Simulation summary

HSE06 with spin-orbit coupling where it matters, averaged at 300 K, over all directions predicts that orthorhombic Cu2GeTeS2 [Imm2, orthorhombic] has a HSE06 mean hole effective mass mh* of 0.43 m0.

HSE06 with spin-orbit coupling where it matters, averaged at 300 K, over all directions predicts that Tl2Cu2SnTe4 [Fmm2] has a HSE06 mean hole effective mass mh* of 0.51 m0.

HSE06 with spin-orbit coupling where it matters, averaged at 300 K, over all directions gives Ge8Te7S [R3m] a HSE06 mean hole effective mass mh* of 0.30 m0.

HSE06 with spin-orbit coupling where it matters, averaged at 300 K, over all directions gives orthorhombic Mg2GaSbN4 [Pmn21, orthorhombic] a HSE06 mean hole effective mass mh* of 1.62 m0.

HSE06 with spin-orbit coupling where it matters, averaged at 300 K, over all directions gives MgZnSi2P4 [I-4] a HSE06 mean hole effective mass mh* of 0.52 m0.

HSE06 with spin-orbit coupling where it matters, averaged at 300 K, over all directions gives chalcopyrite CdSiAs2 a HSE06 mean hole effective mass mh* of 0.30 m0.

HSE06 with spin-orbit coupling where it matters, averaged at 300 K, over all directions gives chalcopyrite CuGaS2 a HSE06 mean hole effective mass mh* of 0.85 m0. In experiments on it, the hole mass is 0.69 m_e (single crystal, Hall-effect analysis).

HSE06 with spin-orbit coupling where it matters, averaged at 300 K, over all directions gives tetragonal CuIn2AsS2 [I-4m2, tetragonal] a HSE06 mean hole effective mass mh* of 0.88 m0.

HSE06 with spin-orbit coupling where it matters, averaged at 300 K, over all directions gives tetragonal CdAl4Sb4S [I-4, tetragonal] a HSE06 mean hole effective mass mh* of 0.75 m0.

HSE06 with spin-orbit coupling where it matters, averaged at 300 K, over all directions gives monoclinic CuMgInTe3 [Cm, monoclinic] a HSE06 mean hole effective mass mh* of 0.48 m0.

HSE06 with spin-orbit coupling where it matters, averaged at 300 K, over all directions predicts that ThPtSn [F-43m] has a HSE06 mean hole effective mass mh* of 0.48 m0.

HSE06 with spin-orbit coupling where it matters, averaged at 300 K, over all directions predicts that rhombohedral MgTiN2 [R-3m, rhombohedral] has a HSE06 mean hole effective mass mh* of 0.52 m0.